DFT results

Formula & Space group & Case & Method & Result & measured \\
\hline
Mg2Ag2Al & C2/c & - & r2SCAN & imaginary dielectric function ε$_2$ (interband only) at 3 eV 10; imaginary dielectric function ε$_2$ (interband only) at 5 eV 2.1 & - \\
MgZrNiIr & F$\bar{4}$3m, cubic & 193Ir Mössbauer effect & r2SCAN & iridium isomer shift referenced to metallic iridium 1.76 mm/s; ΔE$_Q$(Ir) 0.00 mm/s & - \\
Pd$_3$Pt$_2$In$_4$ & C2/m, monoclinic & - & r2SCAN & bare plasma frequency ω$_{pl}$ 6.31 eV; v$_F$,rms 9.97 ×10⁵ m/s; λ × ρ$_0$ 12.7 ×10⁻¹⁶ Ω m²; lowest plasma frequency ω$_p$ 5.32 eV; plasma frequency along the direction where it is highest 7.72 eV; product of resistivity and electron mean free path along the most favourable axis 8.70 ×10⁻¹⁶ Ω m² & - \\
V2MnAl & Immm & - & r2SCAN & bulk modulus K 99 GPa & - \\
Ti$_2$CrAl & P4/mmm, tetragonal & - & r2SCAN & Fermi-level density of states 0.39 per eV per atom & - \\
K$_2$Ag$_2$GeS$_4$ & Fddd, orthorhombic & - & r2SCAN & magnitude of the S quadrupole coupling constant 21.6 MHz; highest pure quadrupole resonance frequency of sulfur 11.8 MHz & - \\
InSnF$_3$ & Cm, monoclinic & - & r2SCAN+rVV10 & m$_e$* 0.71 mₑ & - \\
Fe$_6$CoRu & R$\bar{3}$m, rhombohedral & 99Ru Mössbauer effect & r2SCAN & ruthenium isomer shift referenced to metallic ruthenium -0.07 mm/s; quadrupolar coupling constant at the Ru nucleus -0.02 mm/s; principal component of the electric field gradient at the ruthenium site -0.28 ×10²¹ V/m²; ruthenium electric field gradient (EFG) asymmetry parameter 0.00 & - \\
LiEr2(SO4)2F3 & Pbcn & - & r2SCAN & number of electrons in occupied 5d states per Er atom 1.1; Er 5d-band center vs. VBM (occupied states) -4.21 eV; number of electrons in occupied 3p states per S atom 1.2; S 3p-band center vs. VBM (occupied states) -6.01 eV; number of electrons in occupied 2p states per O atom 4.9; O 2p-band center vs. VBM (occupied states) -2.59 eV & - \\
PdCu$_{14}$Ge & Amm2, orthorhombic & - & r2SCAN & number of electrons in occupied 4p states per Ge atom 3.3; Ge 4p-band center vs. E$_F$ (occupied states) -4.63 eV & - \\
BaNiAs$_2$ & Fmm2, orthorhombic & - & r2SCAN & C$_{abs}$/V of a small sphere in water (400–700 nm) 17 μm²/μm³; C$_{abs}$/V of a small sphere in water (700–1350 nm) 7.0 μm²/μm³ & - \\
ordered Mg$_{0.5}$Zn$_{0.5}$O & Pmc2$_1$, orthorhombic & - & HSE06 & calculated direct band gap 3.86 eV; calculated E$_g$ (with SOC) 3.86 eV & Mg0.5Zn0.5O (alloy): band gap 4.5 eV (film); Mg0.5Zn0.5O (alloy, P63mc): band gap 4.5 eV (film) \\